PBEsol gives the (11-20) surface of HgZnSSe (R3m) (8.1 Å film) an electron affinity of 4.5 eV. PBE0@PBE predicts that the (110) surface of zinc-blende indium phosphide (18.7 Å thick film) has an electron affinity of 3.7 eV. Experiment gives it an electron affinity of 4.4 eV ((110) face, derived from the photoelectric threshold). HSEsol gives the (11-20) surface of SnSi2CGe2 (No. 156) (3.8 Å thick film) an electron affinity of 4.1 eV. SCAN gives a 2D form of 1T-platinum diselenide (No. 164) (1 monolayer) an electron affinity of 4.3 eV. WC gives the (11-20) surface of Ga2AlAs3 (No. 156) (6.0 Å thick film) an electron affinity of 4.8 eV. HSE06@PBE gives the (11-20) surface of A-type yttria (No. 164) (3.6 Å thick film) an electron affinity of 1.5 eV. Measurements on Y2O3 (Ia-3) find an electron affinity of 1.84 eV. PBEsol+D3(BJ) predicts that the (11-20) surface of ordered Mg0.5Zn0.5O (No. 156) (9.8 Å thick film) has an electron affinity of 3.5 eV. PBE gives the (110) surface of ordered Ge0.5Si0.5O2 (No. 20) (5.0 Å thick film) an electron affinity of 4.1 eV.